Computed values

Pb5STe4 (I4/mmm), at 1.5 GPa by GGA-PBE → computed minimum direct band gap 0.412 eV
In2PAs (P-4m2) by HSE06 hybrid DFT → computed minimum direct band gap 0.443 eV
silicon dioxide (P6<sub>2</sub>22, No. 180) by mBJ → computed minimum direct band gap 8.557 eV [measured: SiO2 (P42/mnm): optical gap 8.75 eV (single crystal, 290 K, optical absorption threshold)]
KI (Fm-3m), -1.5% uniaxial strain along [110], other dimensions held by HSE06@PBE → computed minimum direct band gap 4.924 eV [measured: unstrained KI (Fm-3m): band gap 6.1 eV]
H2 Mg4 O5 (P-3m1, No. 164), +0.5% uniaxial strain along [1-100] by HSE06@PBE → computed minimum direct band gap 6.123 eV
ordered Sc<sub>0.4</sub>In<sub>0.4</sub>Al<sub>0.2</sub>N (R3m, No. 160) by rev-vdW-DF2 → computed minimum direct band gap 1.559 eV
InGaP2 (Cm), at 2 GPa by HSE06@PBE → computed minimum direct band gap 2.053 eV [measured: Ga0.5In0.5P (alloy, F-43m) at ambient pressure: band gap 1.9 eV (298 K, direct, random alloy (disordered Ga/In))]
ordered AlP<sub>0.5</sub>As<sub>0.5</sub> (R3m, No. 160), +0.5% uniaxial strain along [0001] by MS2 → computed minimum direct band gap 2.607 eV
Se1 Te1 W1 (P-6m2, No. 187) by LDA (VWN) → computed minimum direct band gap 0.651 eV
BiAlO3 (P4mm) by PW91 → computed minimum direct band gap 2.474 eV
Ge1 N4 Si2 (P2<sub>1</sub>/m, No. 11), -1% biaxial strain in the (001) plane by PBE0@PBE → computed minimum direct band gap 6.027 eV
Pb2TiSnO6 (Pmm2), -1% biaxial strain in the (001) plane by LAK → computed minimum direct band gap 2.604 eV